A Ti-for-Ga substitution in monoclinic AgGaTeS (Cc) was studied in the study of a defect (r²SCAN+rVV10, along one configuration coordinate), where its FWHM of the defect emission band at 300 K equals 0.22 eV and its total Huang-Rhys (HR) factor of the defect centre equals 5.2. triclinic Sr2BiV3O11 (P-1) was studied in r²SCAN+U, where its calculated band gap E_g equals 3.08 eV. Within an optimally tuned hybrid (PBE-based), monoclinic AgCd2InS4 (Cm) is found to have a tuned SR EXX fraction of 27.8 % and a position variance ⟨r²⟩ − ⟨r⟩² of the tuning Wannier function of 2.19 Å². tetragonal Pt5Ge2 (P4/mmm) was studied in r2SCAN meta-GGA, where its formation energy per atom equals -0.31 eV per atom. Within r2SCAN meta-GGA, the (02-3) triclinic Gd8Ga7AlO24 surface (P-1) is found to have a specific surface energy of 1.42 J/m². Within r2SCAN meta-GGA, tetragonal CrMnPt6 (P4/mmm) is found to have a crystallographic density D_x of 17.80 g/cm³, an E_hull (compound itself excluded from the hull) of 4 meV/atom, a cohesive energy (E_coh) of 5.52 eV per atom and an electronic density of states at the Fermi level N(E_F) of 1.13 per eV per atom. As measured, KTeF5 (Pbcm) has a volume of 17.39 Å³/atom (diffraction). Within r2SCAN meta-GGA, KTeF5 (Pbcm) is found to have a cell volume per atom of 17.4 Å³/atom. Within r²SCAN+rVV10, monoclinic In5P3Te3 (Pc) is found to have a cell volume per atom of 29.8 Å³/atom. Hg4BeSe5 (I-4) was studied in HSE06+D3, where its calculated band gap E_g equals 0.70 eV. Within r²SCAN+rVV10, the (0001) trigonal HfTeSe surface (P3m1) is found to have a specific surface energy of 0.16 J/m². monoclinic Ca6Pt2N (C2/m) was studied in r2SCAN meta-GGA, where its formation energy per atom equals -0.76 eV per atom. cubic LiIr4Al3 (Im-3m) was studied in r²SCAN, from the Fermi surface, where its mean free-carrier plasma frequency ω_pl equals 6.73 eV. Sc3Te2S2 (C2/m) was studied in r²SCAN+rVV10, where its bulk elastic modulus equals 63 GPa. Within r2SCAN meta-GGA, orthorhombic La4YIrSb2 (Pnma) (remark: the magnetic order is undecided) is found to have a largest local moment of 0.03 μ_B, a net magnetization of 0.01 T and an abs((N_↑ − N_↓)/(N_↑ + N_↓)) at E_F of 9 %. ilmenite-type manganese metastannate was studied in r²SCANh, where its calculated direct band gap equals 2.21 eV, its calculated band gap with SOC equals 2.14 eV, its crystallographic density D_x equals 6.16 g/cm³ and its E_hull (compound itself excluded from the hull) equals 5 meV/atom. Within r2SCAN meta-GGA, the (110) surface of NbRh (P4/mmm) is found to have a work function Φ of 4.37 eV. The (11-1) surface of Cs3TiTe3 (C2/m) was studied in r2SCAN meta-GGA (remark: on (11−1), next to Ti), where its energy barrier for H2 dissociation from the molecularly adsorbed state (r²SCAN) equals 0.58 eV, its r2SCAN H2(g) dissociative chemisorption barrier equals 0.509 eV and its DFT-r2SCAN transition-state energy for bond cleavage in H2 equals 0.51 eV. Within r²SCAN+rVV10, orthorhombic CsLaZnS3 (Cmcm) is found to have a net spin moment of 0.00 μB per atom. Within HSE06, as a correction to r²SCAN, the (110) tetragonal AlTa2O6 surface (P42/mnm) (against: water) is found to have a HSE06-calculated ionization energy (IE) of 4.66 eV and a HSE06 electron affinity of 3.18 eV. Within r2SCAN meta-GGA, orthorhombic LaV3O9 (C2221) is found to have an elastic shear modulus of 19 GPa and an elastic modulus of 50 GPa. the (100) cubic Y12Ni6Bi surface (Im-3) was studied in RPBE (remark: on (100), with the saddle 1.72 eV below the gas), where its DFT-RPBE N2 dissociation barrier starting from the gas-phase molecule equals 0.00 eV. triclinic CaMg8Hg3S12 (P1) was studied in r²SCANh, where its net spin moment equals 0.00 μB per atom. Within r2SCAN meta-GGA, monoclinic SmHfF7 (P21) is found to have a formation energy per atom of -4.24 eV per atom. Within r2SCAN meta-GGA, Sc2Zr3N4 (P-3m1) is found to have a cell volume per atom of 13.4 Å³/atom. In the lab, SrBi2Ta2O9 (I4/mmm) shows a volume of 13.85 Å³/atom (diffraction). Within r2SCAN meta-GGA, paraelectric strontium bismuth tantalate (I4/mmm) is found to have a cell volume per atom of 13.4 Å³/atom. Ca2PdZn (P21/m) was studied in r2SCAN meta-GGA, where its calculated band gap E_g equals 0.00 eV. Within HSE06 hybrid DFT, CsTeF5 (Pnma) is found to have a calculated direct band gap of 6.36 eV and a calculated band gap with SOC of 6.28 eV. Within r2SCAN meta-GGA, the (111) cubic Sc3MgO surface (Pm-3m) is found to have a specific surface energy of 1.35 J/m². The (211) surface of K2HgO2 (I4/mmm) was studied in r2SCAN meta-GGA, where its specific surface energy equals 0.31 J/m². Within an independent-particle absorption spectrum (r²SCAN, shifted to HSE06's gap), rhombohedral KLaS2 (potassium lanthanum sulfide) (R-3m) (gap: HSE06, wavelength: 589, thickness: 500) is found to have a calculated energy of the absorption threshold above the fundamental gap of 0.30 eV, an optical constant n at 589 nm of 2.21 and a birefringence value (Δn) at λ = 589 nm of 0.142. the (100) monoclinic lanthanum tantalate surface (P21/c) was studied in r2SCAN meta-GGA, where its ionisation energy equals 6.26 eV. Within r²SCAN+rVV10, a neutral Te monovacancy in monoclinic CsSnSbTe3 (P21/m) is found to have a total magnetic moment change ΔM upon vacancy formation of 0.00 μ_B.